DFT results

Sc$_{4}$SbS$_{3}$ [P6$_{3}$/mmc], (10$\bar{1}$6) slab; r²SCAN; surface energy: 0.94 J/m2
GeSi$_{7}$ [R$\bar{3}$m]; r²SCAN; calculated band gap: 0.71 eV
strontium metatantalate [Pnma], (201) slab; r²SCAN; surface energy: 0.97 J/m2
DySbTe3 [R3m], (0001) surface; r2SCAN+rVV10 (remark: may be polar); surface energy: 0.24 J/m2
HfZr$_{2}$O [Pnna]; r2SCAN+rVV10; net magnetic moment: 0.00 μB/atom
Sc$_{2}$Fe$_{3}$Si [P6$_{3}$/mmc], (10$\bar{1}$1) slab; r²SCAN; surface energy: 2.10 J/m2
Ca$_{3}$NiSn$_{3}$ [C2/m]; DFT-LDA; bulk modulus: 57 GPa
rubidium germanide [I4$_{1}$/acd]; r²SCAN; volume: 34.8 Å³/atom; vs expt.: RbGe (P-43n): volume 35.92 Å³/atom (296 K, diffraction)
SrAl4O7 [C2/c]; r²SCAN; density: 3.25 g/cm³; energy above competing phases: 13 meV/atom; cohesive energy: 6.32 eV/atom; vs expt.: SrAl4O7 (β, orthorhombic, Cmme): density 4.84 g/cm³ (single crystal, X-ray density, phase prepared at high pressure)
Hg$_{3}$AsF$_{6}$ [P$\bar{3}$1m]; r2SCAN+rVV10; plasma frequency along b: 7.18 eV; plasma frequency along c: 0.10 eV; highest plasma frequency of any direction: 7.18 eV
YOs$_{2}$Si$_{2}$ [I4/mmm]; r²SCAN; density: 10.46 g/cm³; energy above competing phases: -99 meV/atom; cohesive energy: 6.72 eV/atom; states at Fermi level: 0.52 per eV per atom
NaSrCu [Cmcm]; r²SCAN; calculated band gap: 0.00 eV
tetragonal yttrium oxyfluoride [P4/nmm]; a photodiode's simulation (drift-diffusion, with HSE06's gap and AMSET on r2SCAN's bands); bandwidth-efficiency product: 0.00 GHz; quantum efficiency at 193 nm: 0.00 %
TlMoF$_{4}$ [C2/c]; HSE06 with independent particles, at long wavelengths; long-wave birefringence by independent particles on HSE06's bands: 0.037; long-wave refractive index by independent particles on HSE06's bands: 1.74
Ag$_{2}$Ga$_{2}$Te$_{3}$S [C2], (20$\bar{1}$) slab; r2SCAN+rVV10; surface energy: 0.47 J/m2
beta-dicalcium silicate; r²SCAN; lattice thermal conductivity along a at 300 K by the Boltzmann equation in r2SCAN: 2.60 W/(m K); lattice thermal conductivity along b at 300 K by the Boltzmann equation in r2SCAN: 3.40 W/(m K); lattice thermal conductivity along c at 300 K by the Boltzmann equation in r2SCAN: 2.64 W/(m K); free path beyond which half of the heat is carried at 300 K by the Boltzmann equation in r2SCAN: 12.8 nm; mean lattice thermal conductivity with one isotope of each element at 300 K by the Boltzmann equation in r2SCAN: 2.91 W/(m K); share of the heat-carrying phonons' scattering that is by four-phonon collisions at 300 K by the Boltzmann equation in r2SCAN: 11.9 %